First-principles data

Crystal	Space group	Theory	Result	measured
AgIn₂AsS₂	I4̄m2	r2SCAN+rVV10	shear elastic modulus 17 GPa; Young's modulus 47 GPa	-
CaRu₂C₂	C2/m	DFT-r2SCAN	total magnetic moment per atom 0.00 Bohr magnetons per atom	-
ZnWO4	P2/c	r2SCAN+rVV10	ρ 8.00 g/cm3; energy relative to competing phases -74 meV/atom; cohesive energy 5.76 eV/atom	density = 7.8 g/cm³ (experimental density)
CaHg2Cd	Fm-3m	r2SCAN+rVV10	bulk modulus B0 53 GPa	-
Sc4TiN5	C2/m	DFT-r2SCAN	average volume per atom 10.9 Å³ per atom	-
K₂AuP	Cmcm	PBEsol, with the gap widened to HSE06's	high-frequency dielectric constant with the band gap corrected to the HSE06 value 6.1; total (electronic + ionic) dielectric constant with the gap shifted to that of HSE06 13.0	-
Rb₂TiV₂O₈	P4bm	DFT-r2SCAN	enthalpy of formation -2.71 eV/atom	-
Ca5VN5	Pbcm	DFT-r2SCAN	average volume per atom 15.3 Å³ per atom	volume = 15.46 Å³/atom (295 K, diffraction)